Calculated properties

VCl3 (R-3), +1.5% biaxial strain in the (0001) plane, other dimensions held; rVV10 (remark: not the ground state); magnetic moment 0.00 μB per atom
FeLiNbO4 (Imma); PBE; magnetic moment 0.57 μB per atom
CsI3V (P6_3/mmc), spins ferromagnetic; revPBE; magnetic moment 0.60 μB per atom
MnCo4Ni3 (P-4m2); r2SCAN; magnetic moment 1.57 μB per atom
Sn2HfRuO6 (C2/m); HSEsol; magnetic moment 0.20 μB per atom
Au3Co2In3 (P3m1), +3% uniaxial strain along [0001], other dimensions held; r²SCAN+rVV10; magnetic moment 0.44 μB per atom
BiKMn (P4/nmm); HSE06; magnetic moment 0.00 μB per atom
cubic perovskite neodymium aluminate; PBEsol (remark: not the ground state); magnetic moment 0.60 μB per atom
iron diantimonide (Pnnm), on the lattice of RuSb2; TPSS; magnetic moment 0.27 μB per atom
AsMnRu (P-62m), +1.5% biaxial strain in the (0001) plane; PBEsol; magnetic moment 1.33 μB per atom [experimental value: unstrained AsMnRu (P-62m): net moment = 1.32 μB/atom (from the saturation magnetisation)]
awaruite (FeNi3); PBEsol; magnetic moment 1.18 μB per atom [experimental value: saturation moment per atom = 1.2 μB (Cu3Au type, 0 K, ordered state)]
IrNa4O4 (I4/m), -3.6% uniaxial strain along [110], other dimensions held; PBE; magnetic moment 0.33 μB per atom
Cs2F6MgMn (R3m); PBE+U; magnetic moment 0.00 μB per atom
Fe2GaP (P21), +4.5% biaxial strain in the (001) plane; PBEsol; magnetic moment 0.51 μB per atom
Co3Fe (Pm-3m); TPSS; magnetic moment 1.88 μB per atom
ordered Ni2Si0.5Ge0.5O4 (F-43m); LDA; magnetic moment 0.57 μB per atom